Computed values

At the HSE06 level, rhombohedral GaAl3P2Sb2 [R3m] shows a calculated lowest direct bandgap of 0.547 eV.

At the PBEsol level, tetragonal CuTl3As2Se2 [P-4m2] shows a softest optical mode frequency at q = 0 (negative if unstable) of 22.58 cm-1, a directionally averaged lattice thermal conductivity κL at 300 K of 3.275 W/m-K, a κph(300 K) perpendicular to the c axis of 3.590 W/m-K and a mean phonon thermal conductivity κph at 300 K, excluding phonon-isotope scattering of 3.283 W/m-K.

According to LDA (VWN), monoclinic Sr2ThLi2Se5 [C2/m] (in the unit cell of Sr2ThLi2S5) has a calculated Eg of 0.81 eV.

At the LDA level, tetragonal BeMgSe2 [P-4m2] shows a Debye temperature derived from elastic moduli of 319.6 K.

According to PBEsol+SOC, trigonal BaY2Se3 [P-3m1] has a density of states within about 0.2 eV of the Fermi energy of 0.413 states/eV per atom.

At the PBEsol+DMFT level, W2IrNi [P4/mmm] shows a largest screened d-shell local moment in the paramagnetic phase of 0.102 μB, a largest equal-time local magnetic moment of any d shell of 1.058 μB and an effective mass enhancement of 1.108.

At the PBEsol level, hexagonal HfZr2 [P6/mmm] shows a softest optical mode frequency at q = 0 (negative if unstable) of 90.33 cm-1.

At the WC level, hexagonal Ti2RhPtPb2 [P-6m2] shows a density of states within about 0.2 eV of the Fermi energy of 0.762 states/eV per atom.

At the optB86b-vdW level, rhombohedral Ge5SSe2Te2 [R3m] shows a calculated lowest direct bandgap of 0.524 eV.

At the HSE06 level, TaWMo3 [I4mm] shows a density of states within about 0.2 eV of the Fermi energy of 0.279 states/eV per atom.

According to revTPSS, cubic La4Se3S [Pm-3m] has a volume per atom of 27.3 Å3/atom.

According to PBEsol, RhAsSe [P213] (-0.75% biaxial strain in the (111) plane) has a volume per atom of 17.1 Å3/atom.

At the r2SCAN level, rhombohedral Ti3Se [R-3c] shows a calculated Eg of 0.00 eV.

According to HISS, orthorhombic Co4CuAgAl2 [Cmmm] (biaxially strained by +3% in the (001) plane) has a calculated Eg of 0.00 eV.

At the PBEsol level, CdHgZn2S4 [R3m] (-4.5% uniaxial strain along [11-20], other dimensions held) shows a softest optical mode frequency at q = 0 (negative if unstable) of 22.00 cm-1.

At the BLYP level, cubic ZrRhP [F-43m] shows a B0 of 144 GPa.

According to PBEsol, orthorhombic magnesium chromate [Cmcm] has a volume per atom of 12.1 Å3/atom. In experiments on it, the volume is 11.78 Å³/atom (diffraction).

At the BLYP level, tetragonal Ba2GeTe2F2 [P-4m2] shows a softest optical mode frequency at q = 0 (negative if unstable) of 37.99 cm-1.

According to PBEsol, monoclinic Mg2CdZnSe3S [Cm] has a mh* (harmonic average over directions) of 0.451 m_e, a Hill shear modulus of 17.42 GPa, a VRH-averaged elastic modulus E of 47.21 GPa, a Γ-point frequency of the computational cell's topmost phonon branch of 335.6 cm-1, a mixing enthalpy with respect to Cm Mg2CdZnSe4 and Cm Mg2CdZnS4 of -7.509 meV/atom and a Voigt-Reuss-Hill Poisson ratio ν_VRH of 0.355.

At the PBEsol level, L12 NbIr3 (P = 2 GPa) shows a softest optical mode frequency at q = 0 (negative if unstable) of 143.3 cm-1.

According to r2SCAN+D3(BJ)-ATM, BeO2 [Pa-3] (+2% biaxial strain in the (001) plane, other dimensions held) has a static relative permittivity of 19.8.

According to HSE06, trigonal PbCdSnS3 [P3m1] (biaxially strained by -0.75% in the (0001) plane) has a volume per atom of 23.6 Å3/atom.

At the MS0 level, HfSn2C3 [P3m1] shows a calculated Eg of 1.46 eV.

At the HSE06 level, hexagonal boron nitride [P-6m2] (uniaxial strain ∥ [1-100]: -4.5%) shows a calculated lowest direct bandgap of 5.885 eV. Experimentally, BN (hexagonal (layered), P63/mmc) has a smallest direct gap of 6.42 eV (film, 300 K, photocurrent excitation spectroscopy).

At the SevenNet-0+D3(BJ) (machine-learned potential) level, rhombohedral Sr2ScBiO6 [R-3] shows a softest optical mode frequency at q = 0 (negative if unstable) of -28.29 cm-1.

At the PBEsol level, Ag2AuTlTiTe4 [P-42m] shows a mh* (harmonic average over directions) of 0.387 m_e, a C11 of 48.56 GPa, a C12 of 31.41 GPa, a C13 of 31.65 GPa and a C33 of 50.49 GPa.

According to PBEsol, orthorhombic BaSi6N8O [Imm2] (P = 3 GPa) has a calculated Eg of 4.27 eV.

At the PET-OMat-S (machine-learned potential) level, triclinic Co4As2P2SeS3 [P1] shows a Hill shear modulus of 100.9 GPa, a VRH-averaged elastic modulus E of 243.1 GPa, a Γ-point frequency of the computational cell's topmost phonon branch of 404.5 cm-1, a mixing enthalpy with respect to R3 Co4P4SeS3 and R3 Co4As4SeS3 of 2.191 meV/atom, a Voigt-Reuss-Hill Poisson ratio ν_VRH of 0.204 and a longitudinal wave speed cL in a polycrystal of 6.693 km s⁻¹.

According to r2SCAN+D3(BJ), Sb2S2Se [R-3m] (-0.75% biaxial strain in the (0001) plane) has a mean in-plane stress (negative in compression) of -0.816 GPa.

According to AM05, trigonal Fr2ZnCdI6 [P-3m1] (in the unit cell of Fr2MgZnI6) has a calculated lowest direct bandgap of 2.025 eV.

According to PBEsol, MoWRh4Cu2 [Cmmm] (remark: doubtful: it relaxed to a cell whose proportions differ from the given one's by over 8%) has a density of states within about 0.4 eV of the Fermi energy of 0.565 states/eV per atom, a Hill shear modulus of 114.5 GPa, a VRH-averaged elastic modulus E of 302.1 GPa, a Γ-point frequency of the computational cell's topmost phonon branch of 257.5 cm-1, a mixing enthalpy with respect to I4/mmm WRh2Cu and I4/mmm MoRh2Cu of -0.187 meV/atom and a Voigt-Reuss-Hill Poisson ratio ν_VRH of 0.320.

According to TM, tetragonal TaRhIr2 [P4/mmm] has an enthalpy of formation of -0.66 eV per atom.